Simulation summary

1. Fe<sub>2</sub>ScF<sub>9</sub> (P-3m1): r2SCAN+U largest atomic magnetic moment 4.10 μ_B, saturation magnetisation μ_0M_s 0.00 T, energy gain of the FM state over the most stable alternative spin configuration -85 meV per magnetic atom
2. BiMnF8 (Imm2): r2SCAN+U+rVV10 largest atomic magnetic moment 3.12 μ_B, saturation magnetisation μ_0M_s 0.00 T, energy gain of the FM state over the most stable alternative spin configuration -10 meV per magnetic atom
3. B2 GdMg: GGA-PBE largest atomic magnetic moment 7.20 μ_B, saturation magnetisation μ_0M_s 1.57 T, magnitude of the spin polarisation of the Fermi-level density of states 8 %, energy gain of the FM state over the most stable alternative spin configuration 0.0 meV per magnetic atom; vs experimental value: net moment = 2.5 μB/atom (roughly, the net moment of a canted state, at a low temperature, by magnetisation measurements)
4. V2Ni3Ge (P63/mmc): r2SCAN meta-GGA largest atomic magnetic moment 1.36 μ_B, saturation magnetisation μ_0M_s 0.65 T, magnitude of the spin polarisation of the Fermi-level density of states 5 %, energy gain of the FM state over the most stable alternative spin configuration 5 meV per magnetic atom
5. TlTiCl3 (C2/c): r2SCAN+U+rVV10 largest atomic magnetic moment 1.48 μ_B, saturation magnetisation μ_0M_s 0.00 T, energy gain of the FM state over the most stable alternative spin configuration -153 meV per magnetic atom
6. MnTaAsO<sub>2</sub> (Cmcm): r2SCAN meta-GGA largest atomic magnetic moment 3.71 μ_B, saturation magnetisation μ_0M_s 0.00 T, magnitude of the spin polarisation of the Fermi-level density of states 0.0 %, energy gain of the FM state over the most stable alternative spin configuration -513 meV per magnetic atom
7. cadmium manganite (CdMn<sub>2</sub>O<sub>4</sub>) (I4<sub>1</sub>/a): GGA-PBE largest atomic magnetic moment 3.11 μ_B, saturation magnetisation μ_0M_s 0.00 T, energy gain of the FM state over the most stable alternative spin configuration -41 meV per magnetic atom
8. lithium vanadium disulfide (LiVS<sub>2</sub>) (P-3m1): r2SCAN+rVV10 largest atomic magnetic moment 1.61 μ_B, saturation magnetisation μ_0M_s 0.00 T, magnitude of the spin polarisation of the Fermi-level density of states 0.0 %
9. Li<sub>3</sub>V<sub>3</sub>O<sub>8</sub> (R-3m): r2SCAN+U largest atomic magnetic moment 0.61 μ_B, saturation magnetisation μ_0M_s 0.17 T, magnitude of the spin polarisation of the Fermi-level density of states 100 %, energy gain of the FM state over the most stable alternative spin configuration 1 meV per magnetic atom
10. Cs<sub>5</sub>K<sub>2</sub>Pb<sub>8</sub> (R-3m): r2SCAN meta-GGA largest atomic magnetic moment 0.05 μ_B, saturation magnetisation μ_0M_s 0.01 T, magnitude of the spin polarisation of the Fermi-level density of states 50 %, energy gain of the FM state over the most stable alternative spin configuration 3 meV per magnetic atom
11. NaMnSiO<sub>4</sub> (Pnma): r2SCAN+U+rVV10 largest atomic magnetic moment 3.30 μ_B, saturation magnetisation μ_0M_s 0.63 T, energy gain of the FM state over the most stable alternative spin configuration 2 meV per magnetic atom
12. Rb<sub>2</sub>Mn<sub>3</sub>S<sub>4</sub> (P1): r2SCAN+rVV10 largest atomic magnetic moment 4.06 μ_B, saturation magnetisation μ_0M_s 0.27 T, energy gain of the FM state over the most stable alternative spin configuration -335 meV per magnetic atom